First-principles data

According to MACE-MPA-0 (machine-learned potential), V2MoCu [P4/nmm] has an atomic volume of 14 A^3/atom.
At the r²SCAN level, wurtzite beryllium sulphide (at 8 gigapascals) shows an atomic volume of 13 A^3/atom.
According to r²SCAN, rubidium niobate (RbNbO₃) [P4mm] has an atomic volume of 16 A^3/atom. In experiments on RbNbO3 (P-1), the volume is 17.24 Å³/atom (diffraction).
According to LDA, In5AlN6 [P-4m2] has an atomic volume of 14 A^3/atom.
According to HSE06, Zn₂PdHf [P4/mmm] has an atomic volume of 17 A^3/atom.
At the HSE12 level, AlNi₂Pd [P4/mmm] (at 2.5 gigapascals) (remark: doubtful: the cell isn't fully relaxed) shows an atomic volume of 13 A^3/atom.
At the LDA level, WZ gallium(III) arsenide shows an atomic volume of 22 A^3/atom. In the lab, GaAs (F-43m) shows a volume of 22.59 Å³/atom (diffraction).
According to r²SCAN, PdLi₅ [P-62m] has an atomic volume of 16 A^3/atom.